DFT results

tetragonal ScCuBa$_2$O$_4$ (No. 123)
functional: HSE06 hybrid DFT
theoretical bandgap energy: 3.45 eV

orthorhombic GaLiO$_2$ (No. 26)
functional: HSE06 hybrid DFT
theoretical bandgap energy: 4.99 eV
observed: GaLiO2 (Pna21): band gap 5.6 eV (powder, optical band gap)

hexagonal InMgLu (No. 189)
functional: DFT (PBE)
theoretical bandgap energy: 0.00 eV

Cs3SbTe4 (P1)
functional: HSE06 hybrid DFT
theoretical bandgap energy: 1.78 eV

monoclinic Tl$_2$C$_2$O$_5$ (No. 15)
functional: DD-RSH-CAM with spin-orbit coupling
theoretical bandgap energy: 5.42 eV

orthorhombic YOBr (No. 59)
functional: r2SCAN+rVV10
theoretical bandgap energy: 4.87 eV

trigonal BiSiI (No. 156)
functional: r2SCAN+rVV10
theoretical bandgap energy: 0.50 eV

Li4ZnBeO4 (I-42m)
functional: DD-r2SCANH with spin-orbit coupling
theoretical bandgap energy: 7.66 eV

trigonal ZrH$_2$P$_2$O$_6$ (No. 147)
functional: DD-r2SCANH with spin-orbit coupling
theoretical bandgap energy: 8.17 eV

monoclinic K$_2$TeCl$_6$
functional: HSE06 hybrid DFT
theoretical bandgap energy: 3.43 eV

monoclinic InTeO$_3$Cl (No. 14)
functional: HSE06+D3
theoretical bandgap energy: 4.52 eV

LaPt6B2 (P6/mmm)
functional: r2SCAN meta-GGA
theoretical bandgap energy: 0.00 eV

2H-AuAlO2 (P63/mmc), start: r²SCAN
functional: GW (G₀W₀@r2SCAN)
theoretical bandgap energy: 1.89 eV

triclinic Hf$_2$Br$_7$ (No. 2), spin polarization neglected
functional: vdW-DF-cx
theoretical bandgap energy: 0.32 eV

DyNi2B2 (I4/mmm)
functional: r2SCAN meta-GGA
remark: 4f levels left out
theoretical bandgap energy: 0.00 eV

orthorhombic CdLuKTe$_3$ (No. 63)
functional: HSE06 hybrid DFT
theoretical bandgap energy: 2.16 eV